Simulation summary

r2SCAN+U predicts that cubic Cs8Cu6MnF30 (space group Fm-3m, no. 225) has a cell volume per atom of 38.0 Å3/atom.
r2SCAN gives YNiHgZn3 (space group R3m) a cell volume per atom of 16.4 Å3/atom.
r2SCAN predicts that NbO(PO4) (space group P41212) has a cell volume per atom of 14.5 Å3/atom. As measured, NbO(PO4) (P4/n) has a volume of 11.97 Å³/atom (298 K, diffraction).
r2SCAN predicts that orthorhombic CaTaWC (space group Amm2, no. 38) has a cell volume per atom of 19.5 Å3/atom.
r2SCAN gives cubic SrYO2 (space group Fd-3m, no. 227) a cell volume per atom of 15.2 Å3/atom.
r2SCAN gives cubic LaTbMgGa (space group F-43m, no. 216) a cell volume per atom of 26.5 Å3/atom.
r2SCAN predicts that LiBaLaTeS2 (space group Pnma) has a cell volume per atom of 27.5 Å3/atom.
r2SCAN+rVV10 gives Rb2HfW3O12 (space group R-3m) a cell volume per atom of 15.5 Å3/atom.
r2SCAN gives BaAlSn3 (space group C2/m) a cell volume per atom of 31.2 Å3/atom.
r2SCAN predicts that hexagonal AlHf3N5 (space group P63/mmc, no. 194) has a cell volume per atom of 11.7 Å3/atom.
r2SCAN predicts that rhombohedral Sn2Ge2Te3 (space group R-3m, no. 166) has a cell volume per atom of 31.6 Å3/atom.
r2SCAN predicts that Ba2GaO3 (space group P21/c) has a cell volume per atom of 19.4 Å3/atom.
r2SCAN+U gives monoclinic LaV3O6 (space group C2/m, no. 12) a cell volume per atom of 11.9 Å3/atom.
r2SCAN+U predicts that Fe3RhO6 (space group Pna21) has a cell volume per atom of 10.8 Å3/atom.
HSE06 gives Ge2SiO6 (space group C2) a cell volume per atom of 13.7 Å3/atom.
r2SCAN gives monoclinic Na4WO5 (space group C2/c, no. 15) a cell volume per atom of 11.8 Å3/atom.